How well do first-principles methods describe CoNbO4 (C2/m)?

### Volume
| source | value | notes |
|---|---|---|
| expt. | 11.76 Å³/atom | diffraction |
| PET-MAD-S 1.6 (machine-learned potential) | 11.74 Å³/atom | calculated |
| r2SCAN+U | 11.76 Å³/atom | calculated |
| PBE+U | 12.2 Å³/atom | calculated |
| PBEsol | 11.62 Å³/atom | calculated |
| PET-OMAD-S (machine-learned potential) | 11.61 Å³/atom | calculated |
| r2SCAN | 11.72 Å³/atom | calculated |
| PBE | 12.02 Å³/atom | calculated |
| r2SCAN+rVV10 | 11.63 Å³/atom | calculated |
| BEEF-vdW | 12.19 Å³/atom | calculated |